DFT results

When zinc-blende AlAs (-0.5% biaxial strain in the (001) plane) is calculated with HSE06@PBE, the calculated minimum vertical band gap is 2.567 eV. Measurements on unstrained AlAs (zincblende, F-43m) find a smallest direct gap of 3.14 eV (300 K, transmission). We ran HSE06@PBE on phosgenite-type Pb2CO3Br2 (at 7.5 GPa) and found that its calculated minimum vertical band gap is 3.633 eV. When ordered Hg0.5Zn0.5Se in P3m1 (at 0.5 GPa) is calculated with r2SCAN0, the calculated minimum vertical band gap is 1.200 eV. We ran GGA-PBE on LaBiSc2O6 in P-3m1 and found that its calculated minimum vertical band gap is 2.239 eV. We ran LAK on PbAl2ZrO6 in Imm2 and found that its calculated minimum vertical band gap is 3.755 eV. When Sc5In2N7 in I4/mmm (-2.25% biaxial strain in the (001) plane) is calculated with GGA-PBEsol (remark: doubtful: the gap is so narrow that the bands may be crossed or inverted), the calculated minimum vertical band gap is 0.066 eV. We ran GGA-PBE on CdHfAs2O8 in I-4m2 (-2.4% biaxial strain in the (001) plane, other dimensions held) and found that its calculated minimum vertical band gap is 3.389 eV. When ZnSiN2 in R3m is calculated with HSE, the calculated minimum vertical band gap is 1.841 eV. When LaYO3 in P3m1 is calculated with GGA-PBEsol, the calculated minimum vertical band gap is 4.353 eV. We ran PBE+D3(BJ) on MgHgZn2Te4 in P-4m2 and found that its calculated minimum vertical band gap is 0.805 eV. We ran GW (G₀W₀@PBEsol) on SnGeSSe in Pm and found that its calculated minimum vertical band gap is 1.257 eV. When ordered Mg0.5Hg0.5S in R3m is calculated with GW (G₀W₀@PBE), the calculated minimum vertical band gap is 1.501 eV. When GaS in P-6m2 (+1.5% biaxial strain in the (0001) plane) is calculated with revPBE+D3(BJ), the calculated minimum vertical band gap is 1.263 eV. Experimentally, unstrained GaS (hexagonal, P63/mmc) has a smallest direct gap of 3.05 eV. When Ruddlesden-Popper Sr2SnO4 in I4/mmm (-2% biaxial strain in the (001) plane) is calculated with HSE06@PBE, the calculated minimum vertical band gap is 5.079 eV. When unstrained Sr2SnO4 (Cmce) is measured, the optical gap is 4.6 eV (roughly, at an unstated temperature, by optical absorption). When NaAsS2 in R-3m (at 4.5 GPa) is calculated with MS2, the calculated minimum vertical band gap is 1.936 eV. Measurements on NaAsS2 (P21/c) at ambient pressure find a band gap of 2.23 eV. When MgSc2GeO6 in P21/c (at 10 GPa) is calculated with HSE, the calculated minimum vertical band gap is 6.559 eV. We ran revPBE on CsAuF2 in R-3m and found that its calculated minimum vertical band gap is 0.688 eV. When a sheet of WMoSe4 (+2.4% uniaxial strain in its plane, at right angles to a shortest lattice vector) is calculated with LAK, the calculated minimum vertical band gap is 1.645 eV. We ran B3LYP on B4PN3 in P-43m and found that its calculated minimum vertical band gap is 3.493 eV. When Rb2CaH4 in I4/mmm (-3% biaxial strain in the (110) plane, other dimensions held) is calculated with r²SCAN, the calculated minimum vertical band gap is 3.764 eV. When ordered Mg0.625Cd0.375S in Cmm2 is calculated with TPSS, the calculated minimum vertical band gap is 2.553 eV. We ran HSE on Tl3NbSe4 in I-43m (on the lattice of Tl3VSe4) and found that its calculated minimum vertical band gap is 2.702 eV. We ran HSE on Pb2InNbO6 in Amm2 (+1% biaxial strain in the (100) plane) and found that its calculated minimum vertical band gap is 3.933 eV. When 1T-SnSe2 in P-3m1 (+2.25% uniaxial strain along [11-20], other dimensions held) is calculated with HSE, the calculated minimum vertical band gap is 1.170 eV. In the lab, unstrained SnSe2 (CdI2 type (C6), P-3m1) shows a smallest direct gap of 1.62 eV (direct transition, optical absorption).